A (101) film of ZnGa2S4 (thickness t ≈ 9 Å (ordered-cell indices), Te substitution at the outermost S sites) was studied in PBE, where its conduction band minimum below the vacuum level equals 3.81 eV.
A sheet of monoclinic BiSb3Se2Te4 (No. 8) (2-layer-thick film) was studied in HSE06 (remark: doubtful), where its conduction band minimum below the vacuum level equals 4.27 eV.
A sheet of monoclinic ordered In0.25Ga0.75Se (No. 8) (2-layer-thick film) was studied in rev-vdW-DF2 (remark: doubtful), where its conduction band minimum below the vacuum level equals 4.49 eV.
Within PBE, neutral C on the Ge site (C_{Ge}) in a sheet of GeC (32-atom supercell) is found to have a conduction band minimum below the vacuum level of 3.18 eV.
The (11-20) surface of Zn2SSe (R3m) (7.8 Å film) was studied in PBE+D3(BJ), where its conduction band minimum below the vacuum level equals 3.59 eV.
a (11-20)-oriented trigonal ordered Ga0.75Al0.25N surface (No. 156) (8.0 Å thick film) was studied in revPBE+D3(BJ), where its conduction band minimum below the vacuum level equals 3.74 eV.
a (001)-oriented tetragonal YSc4N5 surface (No. 87) (6.8 Å thick film) was studied in PBEsol, where its conduction band minimum below the vacuum level equals 3.29 eV.
a (11-20)-oriented rhombohedral Ge3C surface (No. 160) (3.7 Å thick film) was studied in PBE, where its conduction band minimum below the vacuum level equals 4.07 eV.
a (001)-oriented tetragonal LiAlO2 surface (No. 92) (4.7 Å thick film) was studied in revPBE+D3(BJ), where its conduction band minimum below the vacuum level equals 2.36 eV.
Within PBEsol, a (100)-oriented orthorhombic RbO surface (No. 71) (6.2 Å thick film) is found to have a conduction band minimum below the vacuum level of 1.23 eV.
a (11-20)-oriented trigonal InYAl2N4 surface (No. 156) (5.1 Å thick film) was studied in PBEsol, where its conduction band minimum below the vacuum level equals 3.29 eV.
As measured, TiO2 (rutile, P42/mnm) has an electron affinity of 3.9 eV (approximate). Within HSE06, a (001)-oriented TiO2-II surface (9.8 Å thick film) is found to have a conduction band minimum below the vacuum level of 3.95 eV.
A sheet of monoclinic SnPtS4 (No. 12) (1 layer thick) was studied in MS2, where its conduction band minimum below the vacuum level equals 4.76 eV.
a (11-20)-oriented trigonal ordered InP0.5As0.5 surface (No. 156) (8.4 Å thick film) was studied in optB88-vdW, where its conduction band minimum below the vacuum level equals 4.12 eV.
Within HSE06@PBE, the (11-20) surface of alpha-NaFeO2-type SrHfN2 (R-3m) (4.9 Å film) is found to have a conduction band minimum below the vacuum level of 2.11 eV.
When the (110) surface of ZnS (F-43m) is measured, the electron affinity is 3.8 eV ((110) face, photoemission ionisation energy minus band gap). a (110)-oriented zinc blende ZnS surface (13.3 Å thick film) was studied in PBEsol, where its conduction band minimum below the vacuum level equals 3.70 eV.